Calculated properties

[r2SCAN+rVV10] rhombohedral La2AsN (No. 166): magnetization M = 0.0 μB per atom
[r2SCAN+rVV10] orthorhombic ZrTiGe2 (No. 31): magnetization M = 0.0 μB per atom
[DFT (r2SCAN)] trigonal Co6GeSi (No. 164): magnetization M = 1.0 μB per atom
[r2SCAN+rVV10] rhombohedral LiYS2 (No. 166): magnetization M = 0.0 μB per atom
[r2SCAN+rVV10] realgar (As4S4) (P21/c): magnetization M = 0.0 μB per atom
[r2SCAN+rVV10] BiSnTe3 (R3m): magnetization M = 0.0 μB per atom
[DFT (r2SCAN)] tetragonal Li7CuGa8Te16 (No. 81): magnetization M = 0.0 μB per atom
[DFT (r2SCAN)] RbKAl2Ta2O6F6 (Cm): magnetization M = 0.0 μB per atom
[DFT (r2SCAN)] tetragonal Lu5Ge3 (No. 140): magnetization M = 0.1 μB per atom
[DFT (r2SCAN)] orthorhombic Pb3TiO5 (No. 26): magnetization M = 0.0 μB per atom
[vdW-DF-cx] monoclinic SrCaN (No. 12): magnetization M = 0.0 μB per atom
[DFT (r2SCAN)] monoclinic PbBi4Si5O18 (No. 6): magnetization M = 0.0 μB per atom
[hybrid DFT (HSE06)] monoclinic NbCu2Au15In2 (No. 12): magnetization M = 0.0 μB per atom
[DFT (r2SCAN)] tetragonal TiNi6Pt4ZnAl8 (No. 99): magnetization M = 0.0 μB per atom
[r2SCAN+rVV10] monoclinic NaHoGe2Te4 (No. 6) (remark: 4f moments left out): magnetization M = 0.0 μB per atom
[DFT (r2SCAN)] monoclinic Ti47CoGe48 (No. 6) (remark: the magnetic order is undecided): magnetization M = 0.0 μB per atom
[DFT (r2SCAN)] orthorhombic Sm3Si2B12 (No. 65) (remark: 4f moments left out): magnetization M = 0.0 μB per atom
[DFT (r2SCAN)] orthorhombic HfTi2Al (No. 63) (remark: the magnetic order is undecided): magnetization M = 0.0 μB per atom
[DFT (r2SCAN)] cubic FeCuGa2 (No. 225): magnetization M = 0.0 μB per atom
[r2SCAN+rVV10] Rb5Ag42 (P-3): magnetization M = 0.0 μB per atom
[r2SCAN+rVV10] orthorhombic Sr2HfTe4 (No. 55): magnetization M = 0.0 μB per atom
[DFT (r2SCAN)] tetragonal CsCa3O (No. 129): magnetization M = 0.0 μB per atom
[r2SCAN+rVV10] monoclinic MnW7Se15Br (No. 8) (remark: the magnetic order is undecided): magnetization M = 0.1 μB per atom
[DFT (r2SCAN)] FeB (Cmcm): magnetization M = 1.0 μB per atom; vs experiment: FeB (beta-FeB type, Pnma): saturation moment per atom 0.55 μB (4 K, magnetometry)